* GaInN₂ in R3m, V_{Ga}⁰ center, 28-atom host supercell: DFT-PBEsol (remark: doubtful: the moment doesn't fit the electron count, so bands are partly filled on this k-mesh) calculated max. energy gap near EF 0.267 eV, calculated energy gap between occupied and unoccupied states 0.000 eV; vs measured: In0.5Ga0.5N (alloy, wurtzite, P63mc): band gap 1.75 eV (film, 295 K, optical absorption)